## PdSi3 in P31m
r²SCAN results
cell volume per atom: 17.6 Å3/atom

## Mn3Fe in R-3m, (10-14) surface
r²SCAN results
surface energy per unit area: 1.85 J/m^2

## Ba3Y2Ir2O12 in Pn-3m
r²SCAN results
bulk elastic modulus: 145 GPa

## BaAu in Pm-3m
the learned potential PET-MAD, at its own relaxed structure and not DFT's results
MLIP-relaxed volume: 31.50 Å3/atom
formation energy ΔEf with structures relaxed and evaluated by a machine-learned interatomic potential: -0.820 eV atom⁻¹
ΔE_MLIP vs. competing phases (all phases MLIP-relaxed): 11 meV/atom
observed: BaAu (Pnma): volume = 32.83 Å³/atom (diffraction)

## Mn2PtAl in P63/mmc
r²SCAN results
max. atomic moment: 3.94 μ_B
volume magnetization μ0M: 0.94 T
abs((N_↑ − N_↓)/(N_↑ + N_↓)) at EF: 13 %
energy of the lowest non-ferromagnetic order relative to the ferromagnetic state: -132 meV per magnetic atom

## MnCo2Ga5 in R-3m
r²SCAN results
rigidity modulus: 54 GPa
modulus of elasticity: 137 GPa

## Nb2VS4 in P-31m
r2SCAN+rVV10 results
cell volume per atom: 17.0 Å3/atom

## Mo2SiO5 in P-1
r²SCAN results
cell volume per atom: 11.2 Å3/atom

## Bi2SbTe5 in C2/m
r2SCAN+rVV10 results
calculated bandgap energy: 0.30 eV

## AgAuRu2Se5 in Cm
r2SCAN+rVV10 results
magnetic moment: 0.00 μB/atom

## cadmium diarsenide(110) surface in I4_122
r²SCAN results
surface energy per unit area: 0.60 J/m^2

## Cs2FeVS4 in F222
r2SCAN+rVV10 results
D_calc: 3.34 g cm⁻³
E_compound − E_competing phases: 360 meV/atom
cohesive energy: 3.90 eV atom⁻¹